Calculated properties

ordered PbSe0.5Te0.5 [R3m, no. 160] (on the lattice of Hg2SeTe) was studied in PBE, where its calculated electronic band gap equals 0.5 eV. In experiments on unstrained PbSe0.5Te0.5 (alloy, Fm-3m), the band gap is 0.3 eV (300 K, optical gap). ordered Sn0.5Ge0.5O2 [Cmmm, no. 65] was studied in LDA, where its lowest ω_opt(Γ) (< 0 if imaginary) equals 116.3 1/cm. HfSSe [P3m1, no. 156] was studied in PBE+D3(BJ) (remark: doubtful), where its V/N equals 23 Å3/atom. Within PBEsol, Fe4Mn [I4/mmm, no. 139] is found to have a density ρ of 8.579 g/cm3, an average nearest-neighbor distance of 2.407 Å, a cell length a of 2.775 Å, a lattice parameter c of 13.99 Å and a mean distance between the manganese site and the 8 closest atoms of 2.403 Å. An atomically thin sheet of ScSbSeTe2 was studied in LDA, where its calculated Eg (direct) equals 1.158 eV. SnPbGe2 [Pmm2, no. 25] was studied in PBEsol, where its lowest ω_opt(Γ) (< 0 if imaginary) equals 26.64 1/cm. Within SevenNet-0 (machine-learned potential), LaScO3 [P3m1, no. 156] is found to have a V/N of 14 Å3/atom. Experiment gives LaScO3 (Pnma) a volume of 13.31 Å³/atom (diffraction). Within LDA (VWN), zinc-blende GeC (remark: doubtful: it includes the strain energy of another functional's geometry) is found to have a structural energy difference relative to the P3m1 form of -0.50 meV atom⁻¹. ZrGeSiO6 [P2, no. 3] was studied in r2SCAN, where its formation energy equals -2.7 eV per atom. Ba2MnMoO6 [P4/mmm, no. 123] was studied in PBEsol, where its density ρ equals 6.826 g/cm3, its average nearest-neighbor distance equals 2.126 Å, its cell length a equals 3.994 Å, its lattice parameter c equals 7.954 Å and its mean distance between the manganese site and the 6 closest atoms equals 2.010 Å. CuGeO2 [P4/nmm, no. 129] was studied in r2SCAN, where its formation energy equals -0.8 eV per atom. KCuZrS3 [Cmcm, no. 63] (+2% biaxial strain in the (100) plane, other dimensions held) was studied in LDA (remark: doubtful), where its conduction-band effective mass equals 0.58 m₀. Te-I (-0.5% biaxial strain in the (0001) plane) was studied in PET-MAD-S 1.6 (machine-learned potential), where its lowest ω_opt(Γ) (< 0 if imaginary) equals 84.64 1/cm. A15 Nb3Au (-3% uniaxial strain along [111]) was studied in PBEsol, where its strain energy equals 6.796 meV atom⁻¹ and its tension-positive uniaxial stress equals -4.280 GPa. Within PBE, BiIn2GaO6 [R3, no. 146] is found to have a density ρ of 7.663 g/cm3, an average nearest-neighbor distance of 2.104 Å, a cell length a of 5.574 Å, a lattice parameter c of 14.60 Å and a mean distance between the bismuth site and the 6 closest atoms of 2.390 Å. Rh was studied in GFN1-xTB (tight binding), where its longitudinal sound velocity vl (polycrystalline) equals 5.037 km s⁻¹, its polycrystalline transverse sound velocity equals 2.646 km s⁻¹ and its elastic-constant Debye temperature TD equals 363.4 K. In experiments on it, the longitudinal speed of sound is 6190 m/s, or 6.19 km/s, the transverse speed of sound is 3465 m/s (polycrystal, 293 K) and the Debye temperature is 480 K (0 K).